Pb3STe2 (I4/mmm)
functional: r2SCANh
theoretical lowest direct bandgap: 0.693 eV

TiMoS4 (titanium molybdenum sulfide) (Cm)
functional: DFT-LDA
D(E) averaged from about 0.2 eV below to about 0.2 eV above E_F: 0.587 states/eV per atom

ordered Zr0.5Ti0.5N (R-3m), (11-20) facet, 6.3-Å-thick slab
functional: MACE-MPA-0 (machine-learned potential)
surface energy per unit area: 2.39 J/m²

Na-In-Sn-Pb compound Na2In3SnPb2 (Pmmm)
functional: PET-OMat-S (machine-learned potential)
E_f: -0.11 eV per atom

sodium chloride (NaCl)
functional: PBE0@PBE
theoretical lowest direct bandgap: 7.096 eV
observed: band gap = 8.81 eV

Al4AsP3O16 (I-4)
functional: DFT (PBE)
remark: doubtful
hole conductivity effective mass (directional harmonic mean): 5.725 mₑ

cuprite copper(I) oxide, (111) facet, 9.8-Å-thick slab
functional: PBEsol+U
conduction band minimum below the vacuum level: 4.41 eV
observed: Cu2O (Pn-3m): electron affinity = 3.1 eV (approximate value)

ordered CsGaBr1.5Cl1.5 (Fmm2), (110) facet, 15.0-Å-thick slab
functional: DFT (PBEsol)
average nearest-neighbor distance: 2.698 Å
geometric slab thickness excluding atomic radii: 14.86 Å
minimum interatomic distance: 2.280 Å

TlIn3SbBi3 (Amm2)
functional: MACE-MPA-0 (machine-learned potential)
E_f: 0.01 eV per atom

Ti2AlN3 (titanium aluminum nitride) (P-1), neutral V(Al), 36-atom cell, chemical potentials of the pure elements
functional: revTPSS
remark: doubtful: it includes the strain energy of another functional's geometry
E_form: 1.19 eV

diamond (carbon)
functional: DFT (PBEsol)
V/N: 5.7 Å^3/atom
observed: volume = 5.67 Å³/atom (diffraction)

InGa2Sb2Bi (P3m1), (11-20) facet, 8.9-Å-thick slab
functional: DFT (PBEsol)
average nearest-neighbor distance: 2.689 Å
geometric slab thickness excluding atomic radii: 7.630 Å
minimum interatomic distance: 2.637 Å